{"compound": "trigonal Hf2ZrCN2", "space_group": "P3m1, No. 156", "method": "PBEsol", "formation energy per atom [eV per atom]": -1.69}
{"compound": "wurtzite GaSb", "space_group": "P63mc, No. 186", "method": "PBEsol", "formation energy per atom [eV per atom]": -0.11, "measured": "GaSb (F-43m): formation enthalpy -41.9 kJ/mol"}
{"compound": "orthorhombic Mo2Ni2Cu2AlIr", "space_group": "Pmmm, No. 47", "system": "2/2 superlattice", "method": "PBE", "formation energy per atom [eV per atom]": 0.03}
{"compound": "monoclinic ZrSnGeSiO8", "space_group": "Pm, No. 6", "system": "2/2 superlattice", "method": "SevenNet-0 (machine-learned potential)", "formation energy per atom [eV per atom]": -2.23}
{"compound": "tetragonal ThPSe", "space_group": "P4/nmm, No. 129", "method": "PBEsol", "formation energy per atom [eV per atom]": -1.48}
{"compound": "trigonal WMoSe2S2", "space_group": "P3m1, No. 156", "system": "4/4 superlattice", "method": "rev-vdW-DF2", "remark": "doubtful: it includes the strain energy of another functional's geometry", "formation energy per atom [eV per atom]": -0.79}
{"compound": "monoclinic InGaNAs", "space_group": "Pm, No. 6", "system": "1/1 superlattice", "method": "PBEsol", "formation energy per atom [eV per atom]": 0.01}
{"compound": "tetragonal Pr2TaSbTe2", "space_group": "P-4m2, No. 115", "system": "1/1 superlattice", "method": "PET-OMat-S (machine-learned potential)", "remark": "doubtful: it relaxed to a cell whose proportions differ from the given one's by over 8%", "formation energy per atom [eV per atom]": -0.64}
{"compound": "Tl2Al2SSe3", "space_group": "P3m1", "method": "PET-OMAD-S+D3(BJ) (machine-learned potential)", "formation energy per atom [eV per atom]": -0.38}
{"compound": "monoclinic SrMgZnN2", "space_group": "P2/c, No. 13", "system": "2/2 superlattice", "method": "PBE", "formation energy per atom [eV per atom]": -0.49}
{"compound": "tetragonal Li2Cu2TiS4", "space_group": "I-42m, No. 121", "system": "1/1 superlattice", "method": "PBE", "formation energy per atom [eV per atom]": -0.93}
{"compound": "MoSe2", "system": "sheet", "method": "MACE-MPA-0+D3(BJ) (machine-learned potential)", "formation energy per atom [eV per atom]": -0.61}
{"compound": "monoclinic AlGaPSb", "space_group": "Pm, No. 6", "system": "1/1 superlattice", "method": "PW91", "remark": "doubtful: it includes the strain energy of another functional's geometry", "formation energy per atom [eV per atom]": -0.29}
{"compound": "trigonal VWSi2C4", "space_group": "P3m1, No. 156", "system": "1/1 superlattice", "method": "PBE", "formation energy per atom [eV per atom]": 0.18}
{"compound": "HfSTe", "system": "atomically thin sheet", "method": "MACE-MPA-0 (machine-learned potential)", "remark": "doubtful: it includes the strain energy of another functional's geometry", "formation energy per atom [eV per atom]": -1.21}
{"compound": "tetragonal Pb2Sn2Se2TeS", "space_group": "P4/mmm, No. 123", "system": "1/1 superlattice", "method": "LDA", "formation energy per atom [eV per atom]": -0.42}
{"compound": "tetragonal PbSnSeTe", "space_group": "P4/mmm, No. 123", "method": "PET-MAD-S 1.6 (machine-learned potential)", "formation energy per atom [eV per atom]": -0.43}
{"compound": "orthorhombic FeTeS", "space_group": "Pmn21, No. 31", "method": "PBE", "remark": "doubtful: it includes the strain energy of another functional's geometry", "formation energy per atom [eV per atom]": -0.27}
{"compound": "trigonal SnGeS2Se2", "space_group": "P3m1, No. 156", "system": "1/1 superlattice", "method": "PBEsol+D3(BJ)", "formation energy per atom [eV per atom]": -0.36}
{"compound": "trigonal AgAuNi2Pd2Sn2", "space_group": "P3m1, No. 156", "system": "1/1 superlattice", "method": "PET-OMat-S (machine-learned potential)", "formation energy per atom [eV per atom]": -0.04}
{"compound": "trigonal HgPbMg2Se4", "space_group": "P3m1, No. 156", "system": "3/3 superlattice", "method": "r²SCAN", "formation energy per atom [eV per atom]": -0.88}
{"compound": "tetragonal TiGaAl2As4", "space_group": "P-4m2, No. 115", "method": "rVV10", "formation energy per atom [eV per atom]": -0.34}
{"compound": "tetragonal MnFeCo", "space_group": "I4mm, No. 107", "method": "PBE", "remark": "doubtful: it includes the strain energy of another functional's geometry", "formation energy per atom [eV per atom]": 0.06}
{"compound": "Sr4TeSe3", "space_group": "Pm-3m", "method": "PET-OMat-S (machine-learned potential)", "formation energy per atom [eV per atom]": -1.96}
{"compound": "trigonal In2Al4As4BiP", "space_group": "P3m1, No. 156", "system": "1/1 superlattice", "method": "PET-OMat-S (machine-learned potential)", "formation energy per atom [eV per atom]": -0.28}
{"compound": "trigonal ZnCdHg2S2Te2", "space_group": "P3m1, No. 156", "system": "2/2 superlattice", "method": "PBEsol+D3", "remark": "doubtful: it includes the strain energy of another functional's geometry", "formation energy per atom [eV per atom]": -0.31}
{"compound": "tetragonal Sn2GeSiO8", "space_group": "I-4, No. 82", "method": "AM05", "remark": "doubtful: it includes the strain energy of another functional's geometry", "formation energy per atom [eV per atom]": -1.69}
{"compound": "ZrPdSn", "space_group": "F-43m", "method": "PBEsol", "formation energy per atom [eV per atom]": -0.84}
{"compound": "orthorhombic MoGeSi", "space_group": "Cmmm, No. 65", "method": "WC", "remark": "doubtful: it includes the strain energy of another functional's geometry", "formation energy per atom [eV per atom]": -0.37}
{"compound": "tetragonal Ba2ZrPbO6", "space_group": "P4/mmm, No. 123", "system": "2/2 superlattice", "method": "MACE-MPA-0 (machine-learned potential)", "formation energy per atom [eV per atom]": -2.61}
{"compound": "trigonal BaSrMg4Bi4", "space_group": "P-3m1, No. 164", "system": "1/1 superlattice", "method": "PBE", "formation energy per atom [eV per atom]": -0.61}
{"compound": "trigonal In6As4SbP", "space_group": "P3m1, No. 156", "system": "2/2 superlattice", "method": "PET-OMAD-S (machine-learned potential)", "formation energy per atom [eV per atom]": -0.16}